formula; space group; case; method; remark; result; experiment
Ca2Fe7O11; C2/m; -; r²SCAN+U; -; magnetic moment per atom 0.00 μB per atom; -
LaTe2; Pma2; -; HSE06+SOC; -; "thermopower S (undoped, a direction, 300 K) 161 μV K⁻¹; thermopower S (undoped, a direction, 600 K) 140 μV K⁻¹; thermopower S (undoped, a direction, 900 K) 129 μV K⁻¹; intrinsic Sbb(300 K) 115 μV K⁻¹; intrinsic Sbb(600 K) 74 μV K⁻¹; intrinsic Sbb(900 K) 56 μV K⁻¹"; -
Ge3N4; P31c; -; r2SCAN; signs depend on the cell's orientation; "nonlinear optical coefficient d31 -1.68 pm/V; nonlinear optical coefficient d11 1.65 pm/V; nonlinear optical coefficient d33 1.15 pm/V"; -
BaRh2Sn2; I4/mmm; -; PBEsol+SOC; -; "λe-ph 0.29; share of the total EPC constant due to the three lowest-frequency phonon branches 51 %; superconducting transition temperature 0.00 K; superconducting Tc from anisotropic theory 0.00 K; phonon-enhanced Sommerfeld coefficient 5.8 mJ/(K² mol of formula units); density of states at the Fermi level for both spins 0.38 per eV per atom"; -
Ca2ZnP2; Cmc21; at 300 K; r2SCAN; -; "frequency ω at which the normalized cumulative κL reaches 50% 55 1/cm; frequency ω at which the normalized cumulative κL reaches 90% 178 1/cm"; -
AgSe2; Pnnm; -; r2SCAN; -; ħω_ph at 50% of cumulative ρ(77 K) 7.9 meV; -
Pa6NpN12; R-3; at 300 K; r2SCAN; -; "lattice thermal conductivity along the a axis within a single 100 nm grain 5.1 W m⁻¹ K⁻¹; grain-interior phonon thermal conductivity parallel to b at 100 nm grain size 5.1 W m⁻¹ K⁻¹; κL ∥ c (within one 100 nm grain) 5.5 W m⁻¹ K⁻¹"; -
MgAl2O4; P3m1; -; r2SCAN; -; "maximum longitudinal piezoelectric coefficient e33* 0.14 C/m²; maximum d33 over all directions 0.5 pC/N; maximum piezoelectric strain constant in shear 0.8 pC/N; hydrostatic charge coefficient dh (absolute value) 0.1 pC/N; max. longitudinal piezo voltage constant g 6.3 mV m/N; max. coupling kt² 0.1 %"; -
CsYHgSe3; Cmcm; -; r²SCAN+rVV10; -; "root mean square displacement (RMSD) of Hg along the crystallographic a axis at 298 K 0.140 Å; rms displacement u_rms of Hg along [010] at T = 298 K 0.167 Å; rms displacement of Hg along c at 298 K 0.108 Å; root mean square displacement (RMSD) of Se along the crystallographic a axis at 298 K 0.110 Å; rms displacement u_rms of Se along [010] at T = 298 K 0.119 Å; rms displacement of Se along c at 298 K 0.107 Å"; -
Ba5In4Te4S7; Imm2; -; r²SCAN+rVV10; -; "one-dimensional rms displacement of Ba atoms at 298 K 0.117 Å; one-dimensional rms displacement of In atoms at 298 K 0.117 Å; one-dimensional rms displacement of Te atoms at 298 K 0.126 Å; one-dimensional rms displacement of S atoms at 298 K 0.119 Å"; -
marinite Li2Co(SO4)2; -; at 600 K; r²SCAN+U; -; "phononic part of the thermal conductivity for heat flow along the crystallographic a axis 1.9 W m⁻¹ K⁻¹; lattice contribution to the b-axis thermal conductivity 1.5 W m⁻¹ K⁻¹; κ_lat (c axis) 1.9 W m⁻¹ K⁻¹"; -
BaSb3; C2/m; mobile electrons; r²SCAN+SOC; The undoped crystal's own electrons and holes change the coefficient by 10 μV/K or more up to 10²⁰ per cm³ at 300 K, up to 10²¹ at 600 K and up to 10²¹ at 900 K, and the second set's often at heavier doping and lower temperature too. Those values, of which some even have their sign reversed, hang on the overlap, and on giving electrons and holes the same relaxation time. r2SCAN can close a real gap. HSE06 gives these bands no gap; "Seebeck coefficient at 600 K and a carrier concentration of 1e+18 cm⁻³ -3 μV K⁻¹; Seebeck coefficient at 600 K and a carrier concentration of 1e+19 cm⁻³ -3 μV K⁻¹; Seebeck coefficient at 600 K and a carrier concentration of 1e+20 cm⁻³ -7 μV K⁻¹; Seebeck coefficient at 600 K and a carrier concentration of 1e+21 cm⁻³ -44 μV K⁻¹"; -
LaIrGe3; I4mm; -; r2SCAN; -; "a-axis resistivity at 300 K 29 μΩ cm; ρc(300 K) 21 μΩ cm"; -
Cs2NaTlF6; Fm-3m; -; r2SCAN; -; cell volume per atom 18.2 Å³ per atom; -
ZrPdSn; F-43m; -; HSE06+SOC; -; "undoped Seebeck coefficient α at 300 K (scattering rate ∝ DOS) -460 μV K⁻¹; undoped Seebeck coefficient α at 600 K (scattering rate ∝ DOS) -276 μV K⁻¹; undoped Seebeck coefficient α at 900 K (scattering rate ∝ DOS) -202 μV K⁻¹"; -
Cs2Mo3O10; C2/c; -; r2SCAN; -; formation enthalpy -2.22 eV/atom; formation enthalpy = -3077 kJ/mol, or -2.126 eV/atom (monoclinic, powder, 298.15 K, solution calorimetry)